Calculated properties

When Mo5B2Si (I4/mcm) (at 2.5 gigapascals) is calculated with r²SCAN, the lattice constant a is 6.013 Å, the lattice constant c is 11.06 Å, the density is 8.791 g/cm³, the mean distance to the nearest neighbour is 2.290 Å, the shortest distance from Si to its first shell of neighbours is 2.560 Å and the longest distance from Si to its first shell of neighbours is 2.766 Å. In the lab, Mo5B2Si (T2, tetragonal D8, I4/mcm) at ambient pressure shows a density of 8.8 g/cm³. In the lab, Mo5B2Si (I4/mcm) at ambient pressure shows a = 6.001, c = 11.022 Å (powder X-ray diffraction).
When Y2ScAlO6 (P4/mmm) (at 10 GPa) is calculated with PET-OMAD-S (machine-learned potential), the volume is 10.6 Å³ per atom.
When Rb2NiTe2 (Immm) is calculated with RPBE (remark: doubtful), the hole mass (harmonic mean over directions) is 3.138 m_e.
When Ti8Al4CN3 (P-3m1) is calculated with r²SCAN, the lattice constant a is 3.001 Å, the lattice constant c is 27.26 Å, the density is 4.256 g/cm³ and the mean distance to the nearest neighbour is 2.271 Å.
When Cd2Hg2S3Te (P3m1) is calculated with PET-OMat-S (machine-learned potential), the lowest optical phonon at the zone centre (negative if imaginary) is 19.42 cm⁻¹.
We ran PBE on Mg4Se3S (Pm-3m) ([001], [110] shear strain component = +1.2%) and found that its static dielectric constant is 23.1.
When Ag5CuSn2 (Pm) (+1% uniaxial strain parallel to [100]) is calculated with PBEsol, the longest distance from Sn to its first shell of neighbours is 3.001 Å and the mean transverse strain is -0.360 %.
We ran HSE06@PBE on a freestanding sheet of GeSb2Se2Te2 (uniaxially strained by -1.5% along a shortest lattice vector) and found that its calculated smallest direct gap is 1.038 eV.
We ran PBE on La2MnFeO6 (R-3) (+2% uniaxial strain parallel to [0001]) (remark: not the ground state) and found that its magnetic moment is 0.10 μB per atom.
When YScGa2N4 (P4/mmm) is calculated with PBEsol, the calculated band gap is 0.00 eV.
When brannerite-type zinc metavanadate (C2/m) (at 4 gigapascals) is calculated with PBEsol, the volume is 10.5 Å³ per atom. In the lab, ZnV2O6 (C2) at ambient pressure shows a volume of 11.07 Å³/atom (diffraction).
We ran SevenNet-l3i5 (machine-learned potential) on YSc2GaN4 (I4/mmm) and found that its bulk modulus is 189 GPa.
When ZrTe2 (Fd-3m) is calculated with SevenNet-l3i5 (machine-learned potential), the formation energy is -0.87 eV per atom. Measurements on ZrTe2 (P-3m1) find a formation enthalpy of -294.1 kJ/mol (powder, 298.15 K, fluorine combustion calorimetry).
When Ba2TiTaO6 (P4/mmm) is calculated with SevenNet-0 (machine-learned potential), the shear modulus (Hill average) is 84.37 GPa, the Young's modulus (Hill average) is 214.0 GPa, the Poisson's ratio (Hill average) is 0.268, the longitudinal speed of sound in a polycrystal is 6.065 km/s, the transverse speed of sound in a polycrystal is 3.413 km/s and the elastic Debye temperature is 472.0 K.
We ran PBE+D3(BJ) on BiSbTe3 (Cc) and found that its calculated band gap is 0.25 eV.
We ran PBEsol on In4Al2As3Sb3 (P3m1) (-0.8% uniaxial strain parallel to [11-20]) and found that its calculated band gap is 0.00 eV.